Cu6InSn (space group P-6m2) by DFT-LDA (remark: doubtful: it includes the strain energy of another functional's geometry) => energy of formation -0.01 eV per atom
V₃B₄ (vanadium boride) (space group Immm, #71), pressurized to 4 GPa by GGA-PBEsol => volume 8.2 Å³ per atom [experiment: V3B4 (Immm) at ambient pressure: volume = 8.52 Å³/atom (diffraction)]
CsReF₆ (cesium rhenium fluoride) (space group R3̄, #148) by optB86b-vdW => largest spin moment on one atom 1.595 μB
InGa₂AlSb₄ (indium gallium aluminum antimonide) (space group Fmm2, #42) by GGA-PBEsol => median energy of the optical transitions 2.825 eV, energy relative to the I-4 order 2.302 meV/atom
Sn-Zn-Bi compound Sn₂ZnBi₂ (space group I4/mmm, #139) by GGA-PBEsol => lowest optical phonon at the zone centre (negative if imaginary) -67.88 cm⁻¹
TiWGe (titanium tungsten germanide) (space group P4/nmm, #129) by GGA-PBEsol => calculated band gap 0.00 eV
Sr₂NiO₂Br₂ (space group I4/mmm, #139), magnetic moments reversed on every other (110) plane by rev-vdW-DF2 => net moment 0.00 μB per atom
Rb₂TlBr₃ (rubidium thallium bromide) (space group Immm, #71), cell parameters taken from K₂TlBr₃ by r²SCAN => shear modulus (Hill average) 7.64 GPa, Young's modulus (Hill average) 20.76 GPa, Poisson's ratio (Hill average) 0.359, longitudinal speed of sound in a polycrystal 2.728 km/s, transverse speed of sound in a polycrystal 1.280 km/s
Mg-Pd compound MgPd₂ (space group Pnma, #62) by r²SCAN => volume 15.3 Å³ per atom
Sc₂Hf₅ZrN₈ (scandium hafnium zirconium nitride) (space group I4/mmm, #139), (110) plane strained biaxially by -2% by r²SCAN => strain normal to the (110) plane 0.820 %
Ti₂CoN₂ (titanium cobalt nitride) (space group I4/mmm, #139), cell parameters taken from Hf₂CoN₂ by GGA-PBEsol (remark: doubtful) => largest spin moment on one atom 0.742 μB
Mg-Ta-Pd-Ir compound Mg₄Ta₂Pd₃Ir₃ (space group P4/mmm, #123) by HSE => volume 15.5 Å³ per atom
InGa₇Se₅S₃ (space group P3m1, #156) by r2SCAN+D3(BJ) => volume 23.9 Å³ per atom
CdMoF6 (space group R-3), +0.8% biaxial strain in the (0001) plane by PBEsol0 => calculated band gap 2.96 eV
CdZn₄Se₃Te₂ (space group Cm, #8) by GGA-PBEsol => elastic Debye temperature 230.6 K
Li-Pd-Zn compound LiPd₂Zn (space group Fm3̄m, #225) by optB88-vdW => energy of formation -0.59 eV per atom
Sn₄Si₃Ge (space group P3m1, #156), (0001) plane strained biaxially by +0.75% by GFN1-xTB (tight binding) => energy relative to the unstrained cell 1.107 meV/atom, mean in-plane stress, positive in tension 0.857 GPa
GaS (space group R-3m), -1% biaxial strain in the (10-10) plane by TASK => calculated smallest direct gap 3.076 eV [experiment: GaS (3-layer polytype, R-3m): band gap = 2.55 eV (film, room-temperature photoluminescence)]
Ni-Sn compound NiSn₄ (space group P3₁21, #152), cell parameters taken from IrSn₄ by PET-OMat-S (machine-learned potential) => elastic constant C44 22.51 GPa, Poisson's ratio (Hill average) 0.331, longitudinal speed of sound in a polycrystal 3.275 km/s, transverse speed of sound in a polycrystal 1.647 km/s, elastic Debye temperature 190.6 K
Au5NiSb (space group P4/mmm), on the lattice of Au5NiAs by r²SCAN => mean distance to the nearest neighbour 2.763 Å, mean distance from the Sb site to its 8 nearest neighbours 2.786 Å
V-Pd-Ag-Au compound V₄Pd₄AgAu₃ (space group C2, #5), (001) plane strained biaxially by +1% by GGA-PBEsol (remark: doubtful) => lattice constant a 9.217 Å, lattice constant b 8.323 Å, lattice constant c 4.714 Å, density 12.44 g/cm³, mean distance to the nearest neighbour 2.699 Å, shortest distance from V to its first shell of neighbours 2.692 Å
TaNbNi₂Si₂ (tantalum niobium nickel silicide) (space group Pmn2₁, #31), pressurized to 16 GPa by r2SCAN+SOC => density of states within about 0.4 eV of the Fermi level 0.530 states/eV per atom
CN2OTe2 (space group P212121) by r2SCAN+D3(BJ) => median energy of the optical transitions 2.029 eV
Ru5Co3PtNi (space group P4mm) by GGA-PBEsol (remark: doubtful) => energy of formation 0.15 eV per atom